Calculated properties

Ti2FeCo5 (space group P4/mmm, no. 123) | DFT (r2SCAN) | net spin moment 1.0 μ_B/atom
Sc15InHfSi15O56 (space group C2) | DFT (r2SCAN) | ΔHf -3.3 eV atom⁻¹
ZnFeCr4O8 (space group F-43m, no. 216) | DFT (r2SCAN) | mass density 5.24 g/cm3 | decomposition energy (negative if stable) 5 meV/atom | cohesive energy 5.27 eV atom⁻¹
CaMg8Hg22RuSe32 (space group P-42m) | r2SCAN+rVV10 | mass density 6.71 g/cm3 | decomposition energy (negative if stable) 91 meV/atom | cohesive energy 2.51 eV atom⁻¹ | D(EF) 0.00 per eV per atom
(111) PrNiGe2 surface (space group Cmcm, no. 63), nonmagnetic calculation | DFT (r2SCAN) | surface energy σ 1.2 J m⁻²
PbHgCd4O4(BO3)2 (space group Pnma, no. 62) | hybrid DFT (HSE06) | theoretical band gap with SOC 1.78 eV
YPd2 (space group Fd-3m), (100) surface | DFT (r2SCAN) | surface energy σ 1.3 J m⁻²
BeThN2 (space group P21/c), neutral N vacancy, N-rich | DFT (r2SCAN) | defect formation energy 3.9 eV
ordered Mg0.5Hg0.5S (space group I-42d, no. 122) | DFT (r2SCAN) | net spin moment 0.0 μ_B/atom
monoclinic InVO4 (space group C2/m) | r2SCAN+rVV10 | net spin moment 0.0 μ_B/atom
(311) LiTi2O4 spinel surface | DFT (r2SCAN) | surface energy σ 1.3 J m⁻²
Pt6Si5 (space group P2_1/m, no. 11), hydrogen interstitial defect (H_{i}) | DFT (r2SCAN) | single-atom hydrogen binding energy in the host -0.63 eV | ΔV_rel(H_i) 3.7 Å3 | net cell magnetic moment change ΔM for one added H atom 0.00 Bohr magnetons
NaNdS2 (space group R-3m, no. 166) | hybrid DFT (HSE06) (remark: 4f levels left out) | theoretical minimum direct band gap 3.72 eV
Rb3NdSb2O6 (space group P-3m1, no. 164) | hybrid DFT (HSE06) (remark: 4f levels left out) | theoretical minimum direct band gap 4.22 eV
Hg10Zn6BeTcO18 (space group P1) | hybrid DFT (HSE06) | theoretical minimum direct band gap 2.20 eV
Hf4Ga3 (space group I-43d) | DFT (r2SCAN) | cell volume per atom 19 Å³ per atom
Mg26SnSe27 (space group F-43m) | HSEsol | net spin moment 0.0 μ_B/atom
Y4InBi3As (space group P4/nmm) | DFT (r2SCAN) | ΔHf -1.1 eV atom⁻¹
Mg2SiO4 (space group R-3, no. 148) | derived from a search for surface states (r2SCAN) | bulk bandgap retention at the surface with a semilocal functional 87 %
Ca15AgO16 (space group C2/m) | r2SCAN0 (remark: the magnetic order is undecided) | net spin moment 0.0 μ_B/atom
RbInTeSe (space group Ima2, no. 46) | r2SCAN+rVV10 | mass density 5.10 g/cm3 | decomposition energy (negative if stable) 17 meV/atom | cohesive energy 3.16 eV atom⁻¹
Cu3Au-type VPt3 | DFT (r2SCAN) | maximum local magnetic moment 1.69 Bohr magnetons | saturation magnetic polarisation Js 0.27 T | abs((N_↑ − N_↓)/(N_↑ + N_↓)) at EF 62 % | E(lowest non-FM order) − E(FM) 41 meV per magnetic atom; vs measured: saturation moment per atom 0.0253 μB (Cu3Au type, atomically ordered); VPt3 (phase not stated): ordered moment 1 μB (for V, 1.7 K, atomically ordered)
Y3NiSb3 (space group P4/nmm) | DFT (PBEsol) | bulk modulus 73 GPa
BiMg2VO6 (space group Cmcm) | DFT (r2SCAN) | theoretical E_gap 3.7 eV
TiGe53 (space group F-43m, no. 216) | r2SCANh | net spin moment 0.0 μ_B/atom
Zn3(BO3)2 (space group Pnnm, no. 58) | r2SCAN+rVV10 | cell volume per atom 9 Å³ per atom; vs measured: Zn3(BO3)2 (Cc): volume 11.16 Å³/atom (diffraction)
MnV2O6 (space group C2/c) | r2SCAN+U | net spin moment 0.6 μ_B/atom
KZnP (space group P6_3/mmc, no. 194) | the study of doping limits (r2SCAN, against HSE06's band edges) | p-type Fermi-level pinning energy above the valence-band maximum -0.76 eV | n-type doping limit (E_CBM − EF) -0.38 eV
Na2Lu4Si8PN17 (space group Cm, no. 8) | DFT (r2SCAN) | ΔHf -1.4 eV atom⁻¹
La3CdP3Te (space group R3m, no. 160), elements: metals | DFT (r2SCAN) | lowest E_f (antisite pair) 1.57 eV
TlCuMg17Cd5S24 (space group P1, no. 1) | r2SCANh | cell volume per atom 23 Å³ per atom
Cd7ZnSe8S8 (space group R3) | G0W0 with spin-orbit coupling | theoretical E_gap 2.0 eV